Compound & Space group & Case & Theory & Computed smallest direct band-gap energy E$_{g}$,dir [eV] & expt. \\
\hline
galena (PbS) & Fm-3m & - & HSE06, corrected for spin-orbit coupling & 0.35 & smallest direct gap = 0.41 eV (rocksalt, 300 K) \\
defect chalcopyrite HgGa2Se4 & I-4 & on the r2SCAN+rVV10 structure & G0W0 from HSE06 & 2.32 & smallest direct gap = 1.95 eV (thiogallate, 300 K, optical) \\
LLF & I4$_{1}$/a & - & RPBE & 7.58 & band gap = 11.0 eV (scheelite) \\
chalcopyrite AgAlS2 & I-42d & on the r2SCAN structure & an optimally tuned hybrid with spin-orbit coupling & 3.83 & band gap = 3.13 eV (single crystal, room-temperature gap) \\